Calculated properties

formula, space group, system, lab value, theory, result
EuGd2O4, No. 63, -, -, DFT-PBE, ΔEf -3.22 eV atom⁻¹
YO(OH), No. 29, -, -, r2SCAN+rVV10, calculated bandgap energy 5.28 eV
Li2ZnO2, No. 14, -, -, DFT-r2SCAN, ρ 3.97 g/cm³; atomization energy per atom 3.88 eV atom⁻¹
OsOCl2, Immm, -, -, r2SCAN+rVV10, cell volume per atom 18.2 A^3/atom
CsScSiO4, No. 216, -, -, DFT-r2SCAN, cell volume per atom 20.1 A^3/atom
CsRhO2, No. 194, -, -, DFT-HSE06, calculated smallest direct gap 3.27 eV
CoMn2FeO6(OH)2, Pm, -, -, DFT-r2SCAN, ρ 5.11 g/cm³; atomization energy per atom 4.68 eV atom⁻¹
Bi2AuS3Cl, Cm, -, -, vdW-DF3-opt2, magnetic moment per atom 0.00 μB per atom
Cu2Fe2S3, No. 63, -, -, r2SCAN+rVV10, magnetic moment per atom 0.00 μB per atom
MgB2O4, P21/c, -, -, PBE0, cell volume per atom 9.4 A^3/atom
Cs4Fe3I5O24, No. 10, -, -, r2SCAN+U, cell volume per atom 14.9 A^3/atom
CaGeF6, No. 33, -, -, DFT-r2SCAN, optical dielectric constant 1.99; min. optical phonon freq. (Γ point) 15 1/cm; highest phonon frequency at Γ with the non-analytical term correction 676 1/cm
LiNbO3, No. 148, -, volume = 11.26 Å³/atom (diffraction), DFT-HSE06, cell volume per atom 11.9 A^3/atom
LaMgZn2, No. 225, -, -, DFT-r2SCAN, ΔEf -0.34 eV atom⁻¹
zincblende CoO, -, "gap: HSE06, wavelength: 589, thickness: 500", -, r2SCAN+U, calculated Kane parameter Ep for the transition across the lowest direct bandgap 0.17 eV
LiBe2(BO3)F2, No. 4, -, -, DFT-r2SCAN, cell volume per atom 10.2 A^3/atom
Cs2AgScF6, No. 225, -, -, DFT-r2SCAN, cell volume per atom 18.1 A^3/atom
Li4Tl2BiSb, No. 123, -, -, DFT-PBE, ρ 7.04 g/cm³; E_compound − E_competing phases 22 meV atom⁻¹; atomization energy per atom 2.36 eV atom⁻¹; total DOS at the Fermi energy 0.004 per eV per atom
Y3Rh2Si3, Cmcm, -, -, DFT-r2SCAN, ΔEf -1.06 eV atom⁻¹
Na4SiSe2S2, No. 18, -, -, DFT-PBE, bulk modulus 13 GPa
MgNiAl2, Cmcm, -, -, DFT-r2SCAN, bulk modulus 94 GPa
tetragonal inverse spinel Mg2SnO4, -, "gap: G0W0, wavelength: 589, thickness: 500", -, DFT-r2SCAN, calculated Kane parameter Ep for the transition across the lowest direct bandgap 0.17 eV
Ba2CoTaSe6, No. 164, -, -, r2SCAN+rVV10, magnetic moment per atom 0.00 μB per atom
LaRhSi, P4/nmm, -, -, DFT-PBE, ρ 6.96 g/cm³; E_compound − E_competing phases 24 meV atom⁻¹; atomization energy per atom 5.78 eV atom⁻¹; total DOS at the Fermi energy 0.58 per eV per atom